First-principles data

crystal; space group; method; calculated energy band gap [eV]; expt.
CsSc3O5; Pnma; HSE06; 5.6; -
Zr36Ni11N12Po; Pmm2, #25; r²SCAN; 0.0; -
SrLa2Ga2O7; I4/mmm, #139; r²SCAN; 3.6; -
RbReO4 (rubidium perrhenate); Pnma, #62; HSE06; 5.9; -
SrTh(BO3)2; Pmc21, #26; HSE06; 6.6; -
Ca2LaMg2Si2O8(AsO4); I41/acd, #142; HSE06; 5.0; -
NbS2Br2; C2/m, #12; HSE06; 2.4; -
Ba5MgSc2Mo2O15; P63/mmc; HSE06; 3.0; -
Pa2N3F; P42/mcm; HSE06; 2.6; -
RaPd2Sn; Pmmn, #59; r²SCAN; 0.0; -
La12Mo11O36; P1, #1; r2SCAN+U; 1.1; -
Cu4ZnSi2S7; Cc, #9; HSE06; 1.6; -
Li7Nb9O18; P-62m, #189; r²SCAN; 0.0; -
PbCu2O2; C2/c; HSE06; 1.6; band gap 1.7 eV (powder, optical measurement)
spinel zinc ferrite; Fd-3m, #227; HSE06; 2.4; optical gap 1.91 eV
Ca4La3CoMn7O24; R3; HSE06; 2.3; -
Hf2MoAl3; R-3m; r²SCAN; 0.0; -
La10Zn6O21; Ima2, #46; r2SCAN+U; 2.1; -
ThCoSi3; I4mm, #107; r²SCAN; 0.0; -
NaAlSnP2; R3m, #160; HSE06; 1.6; -
ordered AlAs0.25P0.75; P3m1, #156; HSE06; 2.4; -
CuAsO3; R-3, #148; HSE06; 0.8; -
Ce4PtO9; Fmmm, #69; r²SCAN; 1.1; -
Mo3As5Te2; I4/mmm, #139; HSE06; 1.2; -